## CdPb3Te4 (space group Pmmm), (001) biaxial strain, ε = +1%
r²SCAN results
energy relative to the unstrained cell: 1.735 meV/atom
mean in-plane stress, positive in tension: 0.824 GPa

## SrAg2GeS4 (space group I222)
PET-OMat-S (machine-learned potential) results
shear modulus (Hill average): 15.05 GPa
Young's modulus (Hill average): 40.02 GPa
Poisson's ratio (Hill average): 0.330
longitudinal speed of sound in a polycrystal: 3.627 km/s
transverse speed of sound in a polycrystal: 1.827 km/s
elastic Debye temperature: 213.8 K

## Ga4Bi3Sb (space group P-43m)
PET-OMAD-S (machine-learned potential) results
volume: 30.9 Å³ per atom

## Cd2Se3TeZn2 (space group Pm), under +2.25% shear between [001] and [010]
PET-OMAD-S (machine-learned potential) results
energy relative to the unstrained cell: 0.693 meV/atom
shear stress: 0.382 GPa

## Mg6OSe5 (space group P31m)
HSE results
remark: doubtful
hole mass (harmonic mean over directions): 0.644 m_e

## TiCo2Ga (space group Fm-3m), +3% biaxial strain in the (001) plane
GGA-PBEsol results
lowest optical phonon at the zone centre (negative if imaginary): 195.7 cm⁻¹

## C4Ti4V (space group I4/m)
RPA@r2SCAN results
formation energy: -0.79 eV per atom

## Pd3Sn (space group Pmmn), fixed Cu3Sn cell
r²SCAN results
density of states within about 0.2 eV of the Fermi level: 0.307 states/eV per atom

## NbMo (space group Cmm2)
GGA-PBEsol results
bulk modulus: 229 GPa

## Cu7Ir (space group Fm-3m)
PET-OMat-S (machine-learned potential) results
remark: without LO-TO splitting
highest zone-center phonon: 255 cm⁻¹

## Ca2LiOP (space group P4/mmm)
r²SCAN results
calculated smallest direct gap: 0.833 eV

## In6P3SbAs2 (space group Cm)
MACE-MPA-0 (machine-learned potential) results
volume: 29.0 Å³ per atom

## Al3GaMo4Zr4 (space group Amm2)
r²SCAN results
bulk modulus: 152 GPa

## AgPtW (space group P4/nmm), (001) biaxial strain, ε = +2.4%
EAM (force field) results
volume: 16.4 Å³ per atom

## Y3S2 (space group R-3m)
PET-OMat-S (machine-learned potential) results
bulk modulus: 70 GPa

## germanium monoxide (space group Imm2), pressure: 4 GPa
DFT-LDA results
calculated smallest direct gap: 1.665 eV

## WMnCoGa (space group I4/mmm)
r²SCAN results
volume: 12.4 Å³ per atom

## B-V2O5 (space group C2/c), +4.5% biaxial strain in the (010) plane, other dimensions held
GGA-PBEsol results
remark: without LO-TO splitting
highest zone-center phonon: 924 cm⁻¹
measured: unstrained V2O5 (Pmmn): highest zone-centre phonon = 992 cm⁻¹ (Raman spectroscopy)

## Rh2W (space group Cmcm)
DFT-LDA results
density of states within about 0.2 eV of the Fermi level: 0.798 states/eV per atom

## Ag4Ga2ScZr (space group P-6m2)
DFT-LDA results
remark: doubtful: it includes the strain energy of another functional's geometry
formation energy: -0.24 eV per atom

## Cd2Hg2MgSe5 (space group I-4m2), -3.6% [110] uniaxial strain
MACE-MPA-0 (machine-learned potential) results
volume: 29.8 Å³ per atom

## AsRhTi (space group F-43m)
OFR2 results
electron effective mass: 0.63 electron masses

## C3Ge5 (space group Cm)
r2SCAN+SOC results
density of states within about 0.2 eV of the Fermi level: 0.100 states/eV per atom

## As6GeHf4Pb (space group I-42m)
GGA-PBEsol results
bulk modulus: 115 GPa

## La2MgO6Sn (space group R-3), +0.8% [0001] uniaxial strain
HSE results
volume: 12.9 Å³ per atom

## SnZn4SSe4 (space group R3m)
HSE12s results
calculated smallest direct gap: 1.288 eV
hole mass (harmonic mean over directions): 0.451 m_e

## tungsten mononitride (space group Cm)
HISS results
calculated band gap: 0.00 eV

## HfTiW4 (space group F-43m)
r²SCAN results
density of states within about 0.4 eV of the Fermi level: 0.427 states/eV per atom
highest zone-centre vibration of the computed cell: 277.8 cm⁻¹

## Ba2TaNO3 (space group Cmcm)
r²SCAN results
remark: without LO-TO splitting
highest zone-center phonon: 929 cm⁻¹

## BaFSe2Y (space group P4/mmm), (001) biaxial strain, ε = -3%
rev-vdW-DF2 results
volume: 25.9 Å³ per atom

## MgZrTiO5 (space group Cmc21)
rigid-ion Morse (force field) results
volume: 12.7 Å³ per atom

## BaN2 (space group C2/c)
r²SCAN results
lowest optical phonon at the zone centre (negative if imaginary): 87.84 cm⁻¹